Calculated properties

- antimony selenide iodide (SbSeI) in Pnma: DFT-PBE volume 36 Å^3/atom [measured: volume = 31.15 Å³/atom (diffraction)]
- thulium(III) phosphate (TmPO4) in I41/amd: r2SCAN, harmonic (remark: without LO-TO splitting) highest phonon wavenumber at q = 0 (without LO–TO splitting) 1069 cm-1 [measured: highest zone-centre phonon = 1061 cm⁻¹ (295 K, micro-Raman)]
- zircon-type yttrium(III) phosphate, r2SCAN-optimized structure: HISS calculated smallest direct band-gap energy Eg,dir 9.06 eV [measured: optical gap = 8.55 eV (powder, 7 K, exciton peak in VUV luminescence excitation spectrum)]
- iron(II) pyroborate (Fe2B2O5) in P-1: PBE+U Fe spin moment 3.40 μ_B
- franklinite (zinc iron oxide): BEEF-vdW heat of formation -1.3 eV atom⁻¹ [measured: formation enthalpy = -1188 kJ/mol (298.15 K, assessed experimental thermochemistry)]
- B2 HfCo: DFT-PBEsol heat of formation -0.4 eV atom⁻¹ [measured: formation enthalpy = -85.6 kJ/mol (298 K, direct synthesis calorimetry)]
- KInSe2 in C2/c: HSE06+D3 (remark: it relaxed far from the starting structure) calculated smallest direct band-gap energy Eg,dir 2.53 eV [measured: KInSe2 (C2/c): optical gap = 2.71 eV (at an unstated temperature, from a Tauc plot of absorption, on a film)]
- α-BaZn2As2 in Pnma: vdW-DF2 heat of formation -0.7 eV atom⁻¹